Calculations on CoN in F-43m with r2SCAN yield a formation energy of 0.11 eV atom⁻¹.

With r2SCAN, we obtain for Ca2HfGeO6 in R3, no. 146 a formation energy of -3.00 eV atom⁻¹.

With r2SCAN, we obtain for Hf7Ti2CdSn2 in P4/mmm, no. 123 a formation energy of -0.18 eV atom⁻¹.

Calculations on ScTaNi2Al2 in Cmc21, no. 36 with r2SCAN yield a formation energy of -0.47 eV atom⁻¹.

With r2SCAN+rVV10, we obtain for MoTe3O12 in P-1, no. 2 a formation energy of -1.26 eV atom⁻¹.

Calculations on KTaO3 in Fd-3m with r2SCAN yield a formation energy of -2.88 eV atom⁻¹. Experimentally, KTaO3 (perovskite, Pm-3m) has a formation enthalpy of -1408 kJ/mol (powder, calorimetry).

With r2SCAN, we obtain for Y2ScAlO6 in P42, no. 77 a formation energy of -3.67 eV atom⁻¹.

With r2SCAN, we obtain for Nb6AuIn in Pm-3, no. 200 a formation energy of -0.08 eV atom⁻¹.

Calculations on NaCuS in P63/mmc, no. 194 with r2SCAN yield a formation energy of -0.80 eV atom⁻¹.

Calculations on Hf2Ta4N3 in P42/mnm, no. 136 with r2SCAN yield a formation energy of -1.02 eV atom⁻¹.

With r2SCAN, we obtain for Pa2HfSiN2 in I41/amd, no. 141 a formation energy of -1.42 eV atom⁻¹.

With r2SCAN, we obtain for Ti5WOsB6 in C2/m, no. 12 a formation energy of -0.89 eV atom⁻¹.

Calculations on DyAl3 in P63/mmc with r2SCAN yield a formation energy of -0.47 eV atom⁻¹.

With r2SCAN, we obtain for ZrNb4Al2C3 in R-3m a formation energy of -0.68 eV atom⁻¹.

Calculations on CaCo2O4 in Pmmn, no. 59 with PBEsol yield a formation energy of -1.73 eV atom⁻¹.

With r2SCAN, we obtain for hexagonal WO3 in P6/mmm, no. 191 a formation energy of -2.27 eV atom⁻¹. When WO3 (P21/c) is measured, the formation enthalpy is -201.45 kcal/mol (298 K, yellow form).